Formula, Symmetry, Case, experiment, Theory, Remark, Result
BaPbTi2O6, Pmm2, -, -, MACE-MPA-0+D3(BJ) (machine-learned potential), doubtful: it relaxed to a cell whose proportions differ from the given one's by over 8%, formation energy -2.92 eV per atom
cubic cesium lead trifluoride, "Pm-3m, no. 221", in the unit cell of CsCaF₃, -, GGA-PBE, without LO-TO splitting, highest zone-center phonon frequency 350 cm⁻¹
cubic TiAg, "Pm-3m, no. 221", -, TiAg (P4/mmm): volume = 17.17 Å³/atom (diffraction), MACE-MPA-0 (machine-learned potential), -, volume 17.8 Å³ per atom
trigonal CdZnTe₂, "P3m1, no. 156", -, -, GGA-PBEsol, -, formation energy -0.37 eV per atom
HfMo2N3, P-3m1, -, -, GGA-PBEsol, -, formation energy -0.81 eV per atom
RbLiTaNbO6, R3, on the lattice of KLiTaNbO6, -, MACE-MPA-0 (machine-learned potential), doubtful, bulk modulus 133 GPa
B2 TiZn, "Pm-3m, no. 221", biaxially strained by -1.6% in the (001) plane, -, GGA-PBEsol, -, volume 14.8 Å³ per atom
Ga5PAs4, R3m, -, -, DFT-LDA, -, volume 22.0 Å³ per atom